First-principles data

ScIn3S6 in R32, R32 order with 50% unlike pairs; DFT (r2SCAN); atomic volume 22.1 Å3/atom
Ge4 Ir1 in P3121, -1.5% biaxial strain in the (0001) plane; DFT-PBEsol; atomic volume 16.9 Å3/atom
hexagonal SrNiO3, +1.6% biaxial strain in the (11-20) plane; r2SCAN+SOC; atomic volume 12.1 Å3/atom
Bi1 C2 O3 in C2/m; rev-vdW-DF2; atomic volume 14.0 Å3/atom
Si2 Sn1 in Pm; GFN1-xTB (tight binding); atomic volume 24.6 Å3/atom
Ge in P43212; DFT (LDA); atomic volume 20.2 Å3/atom; vs observed: volume 20.45 Å³/atom (diffraction)
Ge1 Nb7 in I4/mmm, +1.5% uniaxial strain along [110]; DFT-PBEsol; atomic volume 17.2 Å3/atom
CdSiO3 in P21/c, -2% uniaxial strain along [010]; DFT-PBEsol; atomic volume 12.6 Å3/atom; vs observed: unstrained CdSiO3 (P21/c): volume 12.62 Å³/atom (293 K, diffraction)
CdHg3Zn3S7 in R3m; DFT (r2SCAN); atomic volume 23.1 Å3/atom
ilmenite NiTiO3 in R-3; DFT (r2SCAN); atomic volume 10.0 Å3/atom; vs observed: volume 10.11 Å³/atom (diffraction)
Ga2 Hf3 Ni4 Sb2 Zr1 in C2, -2.4% uniaxial strain along [001]; DFT-PBEsol; atomic volume 17.2 Å3/atom
Mg1 Rh2 S4 in Fd-3m; DFT (r2SCAN); atomic volume 18.4 Å3/atom
Pt2 Si3 in P63/mmc, at 12 GPa; DFT (LDA); atomic volume 14.7 Å3/atom
Ge5 S1 Se5 Te4 in P3m1; rev-vdW-DF2; atomic volume 24.2 Å3/atom
ZrVCu2Ga4 in P4mm, -1.5% uniaxial strain along [100]; DFT-PBEsol; atomic volume 14.8 Å3/atom
ZrTi3Te8 in R-3m; r2SCAN+D3(BJ); atomic volume 29.0 Å3/atom